Computed values

orthorhombic AuAsS (Pca2_1), biaxially strained by -1.5% in the (001) plane by r2SCAN+D3(BJ) → strain-induced change in total energy 3.930 meV per atom, half-trace of the in-plane stress tensor (compression negative) -1.915 GPa
orthorhombic AgF2 (Immm), biaxially strained by +1.5% in the (010) plane by vdW-DF-cx → density of states N(E) averaged over approximately EF ± 0.2 eV 0.891 states/eV per atom, Fermi velocity averaged over the Fermi surface 1.512 10⁵ m/s, half-trace of the in-plane stress tensor (compression negative) 1.507 GPa
trigonal Au5In2Sn2 (P-3m1) by GGA-PBEsol → cell volume per atom 21.4 Å3/atom
tetragonal Dy2CuGa (P4/mmm) by HSE (remark: not the ground state) → density of states N(E) averaged over approximately EF ± 0.2 eV 0.578 states/eV per atom, spin polarization ratio near the Fermi energy 22.13 %, maximum local spin moment 5.124 Bohr magnetons
HfZrO4 (P-4m2), +1.2% biaxial strain in the (001) plane by GGA-PBEsol → lowest zone-center optical phonon frequency (negative if imaginary) 65.68 cm-1, direction-averaged optical dielectric constant 5.381, long-wavelength refractive index n∞ averaged over polarisation directions 2.320, birefringence (ne − no) -0.144
CdSe (P63/mmc) by TASK → calculated E_gap 1.28 eV; vs expt.: CdSe (P63mc): band gap = 1.75 eV (298 K)
orthorhombic Sc3BiTe2 (Immm) by DFT-LDA → density of states N(E) averaged over approximately EF ± 0.2 eV 0.680 states/eV per atom
L12 FePd3, -1.6% uniaxial strain parallel to [110] by HSE → density of states N(E) averaged over approximately EF ± 0.2 eV 0.327 states/eV per atom, spin polarization ratio near the Fermi energy -52.06 %, maximum local spin moment 3.851 Bohr magnetons, strain-induced change in total energy 2.035 meV per atom, applied uniaxial stress (σ > 0 for tension) -3.194 GPa; vs expt.: unstrained FePd3 (ordered AuCu3 type, Pm-3m): ordered moment = 2.73 μB (for Fe)